Calculated properties

rhombohedral Rb₂Au₆SnSi (space group R3m) was studied in r2SCAN (remark: doubtful: two programs disagree under PBEsol), where its n at 193 nm equals 1.190.

Within optPBE-vdW, monoclinic Ce₂CuAuO₂S₂ (space group P2₁/m) is found to have a magnetic moment of 0.14 μB per atom.

rhombohedral HfZr₃SnO₁₀ (space group R3m) was studied in MACE-MPA-0 (machine-learned potential), where its V/N equals 11.3 Å³/atom.

Within PBEsol, trigonal NiAgB₂Cl₈ (space group P-3m1) is found to have a spin polarization around the Fermi energy of -99.85 % and a largest on-site spin moment of 0.884 μ_B.

hexagonal W₂Zr₃N₅ (space group P-6m2) was studied in PBEsol, where its mean density of states in a window of roughly ±0.2 eV centred on E_F equals 0.254 states/eV per atom.

orthorhombic PuPd (space group Pnma) was studied in rVV10, where its mean density of states in a window of roughly ±0.2 eV centred on E_F equals 3.287 states/eV per atom, its spin polarization around the Fermi energy equals 85.65 % and its largest on-site spin moment equals 5.029 μ_B.

In experiments on unstrained Nb12O29 (C2/m), the volume is 13.96 Å³/atom (diffraction). m-Nb₁₂O₂₉ ((100)-plane biaxial strain: -0.8%) was studied in SevenNet-l3i5 (machine-learned potential), where its V/N equals 14.6 Å³/atom.

orthorhombic YCoAlGa (space group Cmc2₁) was studied in PET-OMat-S (machine-learned potential), where its lowest Γ-point phonon frequency excluding acoustic modes (imaginary reported as negative) equals 105.5 cm-1.